According to r2SCAN0, Ag2PdO2 (space group Immm, No. 71) has an enthalpy of formation of -0.34 eV per atom. According to HSE06 hybrid DFT, K2Si4O9 (space group P63/m) has an enthalpy of formation of -2.73 eV per atom. In the lab, K2Si4O9 (P-1) shows a formation enthalpy of -4310 kJ/mol (298 K, thermochemical tables). According to vdW-DF3-opt2, ScCu2 (space group I4/mmm) has an enthalpy of formation of -0.29 eV per atom. At the vdW-DF-cx level, gadolinium manganite (space group Pnma, No. 62) shows an enthalpy of formation of -2.76 eV per atom. At the BLYP level, CuAl2-type iron digermanide shows an enthalpy of formation of 0.16 eV per atom. At the PBE0 level, CsYCdSe3 (space group Cmcm, No. 63) shows an enthalpy of formation of -1.57 eV per atom. According to vdW-DF2, trigonal antimony(III) iodide has an enthalpy of formation of -0.35 eV per atom. When it is measured, the formation enthalpy is -100.42 kJ/mol (298 K). At the BEEF-vdW level, cubic Laves phase HfV2 shows an enthalpy of formation of 0.04 eV per atom. At the DFT (PBE) level, K3B6O10Br (space group R3m, No. 160) shows an enthalpy of formation of -2.35 eV per atom. At the HSEsol level, bixbyite indium sesquioxide shows an enthalpy of formation of -1.72 eV per atom. When it is measured, the formation enthalpy is -930.9 kJ/mol (298 K). At the B3LYP level, NZP-type RbTi2(PO4)3 shows an enthalpy of formation of -2.78 eV per atom. According to revTPSS, sillenite Bi12GeO20 has an enthalpy of formation of -1.30 eV per atom. According to BEEF-vdW, monoclinic bismuth manganese trioxide (space group C2/c, No. 15) has an enthalpy of formation of -1.47 eV per atom. At the vdW-DF3-opt2 level, inverse spinel magnesium thioindate (space group Imma, No. 74) shows an enthalpy of formation of -0.89 eV per atom. According to HSE06, corrected for spin-orbit coupling, Tl4PbTe3 (space group I4/mcm, No. 140) has an enthalpy of formation of -0.31 eV per atom. According to RPBE, trinickel tellurate (space group R3, No. 146) has an enthalpy of formation of -0.65 eV per atom. When it is measured, the formation enthalpy is -1265 kJ/mol (powder, 298 K, transpiration vapour pressure). According to MS2, Mo2C (space group Pbcn) has an enthalpy of formation of -0.07 eV per atom. In the lab, it shows a formation enthalpy of -52.3 kJ/mol (orthorhombic, 298 K). At the HSE06 hybrid DFT level, CsGeI3 (space group R3m) shows an enthalpy of formation of -0.91 eV per atom. At the HSE06+D3 level, double perovskite lanthanum magnesium titanate shows an enthalpy of formation of -3.51 eV per atom. According to r2SCANh, Sr2Bi2O5 (space group Pnma, No. 62) has an enthalpy of formation of -2.11 eV per atom. According to rVV10, beta-potassium tetrahydroborate has an enthalpy of formation of -0.45 eV per atom. In experiments on KBH4 (Fm-3m), the formation enthalpy is -227.4 kJ/mol (298 K). At the LAK level, B2 PdAl (space group Pm-3m) shows an enthalpy of formation of -0.75 eV per atom. When PdAl (phase not stated) is measured, the formation enthalpy is -39 kcal/mol (298 K). At the DFT (PBEsol) level, trilithium nitride (space group P6/mmm, No. 191) shows an enthalpy of formation of -0.41 eV per atom. Experiment gives Li3N (P6/mmm) a formation enthalpy of -170 kJ/mol (by oxide melt drop solution calorimetry). At the vdW-DF3-opt2 level, nickel tantalate (space group P42/mnm, No. 136) shows an enthalpy of formation of -2.54 eV per atom.